formula; space group; case; functional; result; experiment
YTi2Si; Cmcm; -; DFT-r2SCAN; "max. atomic moment 0.14 Bohr magnetons; saturation magnetisation μ_0M_s 0.05 T; Fermi-level spin polarization magnitude 17 %; energy advantage of parallel spin alignment over the best alternative arrangement 27 meV per magnetic atom"; -
NaLi3O2; Pn-3m; -; rev-vdW-DF2; "crystallographic density D_x 2.09 g/cm³; energy above the convex hull of competing phases 133 meV/atom"; -
hexagonal LaPtIn; P-62m; H in an interstitial position; DFT-r2SCAN; "binding energy E_b of one inserted H atom 0.12 eV; volume change on inserting one H atom 3.4 Å3; ΔM_tot of the cell on adding one H atom 0.00 Bohr magnetons"; -
beryllium-doped GaAs with a dopant concentration of 10^17.2 cm⁻³, annealed at 450 °C after growth at 625 °C, an anion share of 0.5 and a hydrogen partial pressure of 10^−1 bar; -; -; VASP (PBEsol with hybrid band edges); "common logarithm of the number of holes per cubic centimeter 17.17; log₁₀ of the concentration of compensating charges in cm⁻³ 12.52; thermodynamic supersaturation -0.871 eV"; -
orthorhombic Gd2Pt; Pnma; compare: elements; RPBE; "volume calculated with the RPBE functional 26.91 Å³/atom; formation energy computed using the RPBE functional -0.875 eV/atom; RPBE max. site moment 7.02 Bohr magnetons"; volume = 25.52 Å³/atom (diffraction)
Ga-doped Ge (10^19.75 cm⁻³) grown at 900 °C; -; -; VASP (PBEsol with hybrid band edges); "common logarithm of the number of holes per cubic centimeter 19.75; log₁₀ of the concentration of compensating charges in cm⁻³ 12.35; decimal logarithm of the solubility in atoms per cubic centimetre 20.67; thermodynamic supersaturation -0.597 eV"; -
Ti6CCl12; R-3; -; r²SCAN+rVV10; ΔH_f -1.88 eV/atom; -
F/H co-terminated diamond (111) (66.7% F, 33.3% H, ε = −1%); -; -; our DFT code (r²SCAN); "depth of the valence band maximum below the vacuum level 6.61 eV; electron affinity χ 2.22 eV"; -